DFT results

At the DFT-PBE level, chalcopyrite ZnSiAs₂ (I4̄2d) shows a hole mass (harmonic mean over directions) of 0.130 m_e. According to WC, VNbN₂ (P3m1) has a density of states within about 0.2 eV of the Fermi level of 0.547 states/eV per atom and a mean Fermi velocity of 2.639 10⁵ m/s. At the PBE+D3(BJ) level, InCl₃ (R3̄c) shows a mean electron mass of 0.42 m_e. At the DFT-PBEsol level, ZrN (P6₃/mmc) (-1.5% biaxial strain in the (0001) plane) (remark: doubtful) shows a mean Fermi velocity of 4.841 10⁵ m/s. At the MACE-MPA-0 (machine-learned potential) level, PbSe₂O₅ (P2₁/c) shows a volume of 17.8 Å³/atom. Experiment gives PbSe2O5 (P21/c) a volume of 15.58 Å³/atom (295 K, diffraction). According to DFT-PBEsol, HfTiSi2 (Pmmm) has a density of states within about 0.2 eV of the Fermi level of 0.492 states/eV per atom and a mean Fermi velocity of 4.587 10⁵ m/s. According to DFT-PBEsol, Ti₄Co₅Ni (P4/mmm) (-1% biaxial strain in the (110) plane) has a density of states within about 0.2 eV of the Fermi level of 1.111 states/eV per atom, a spin polarisation near the Fermi level of -11.98 %, a largest spin moment on one atom of 0.350 μB, an energy relative to the unstrained cell of 2.730 meV/atom and a mean in-plane stress, positive in tension of -3.768 GPa. According to DFT-PBE, Y₄MgZnS₈ (F4̄3m) (at 0.5 GPa) has a calculated smallest direct gap of 1.158 eV. At the DFT-r2SCAN level, NaFeMnO₄ (Imma) shows a largest spin moment on one atom of 4.100 μB. At the PET-OMAD-S (machine-learned potential) level, NiAs-type MoN (P63/mmc) (+0.75% biaxial strain in the (11-20) plane) shows a volume of 9.9 Å³/atom. Experimentally, unstrained MoN (P63mc) has a volume of 10.01 Å³/atom (diffraction). According to DFT-r2SCAN, double perovskite Cs2AgInBr6 (Fm-3m) has a mean electron mass of 0.21 m_e. According to DFT-PBEsol, Cs₂SeBr₆ (Fm3̄m) (+1.2% uniaxial strain along [111]) has a static permittivity of 8.1.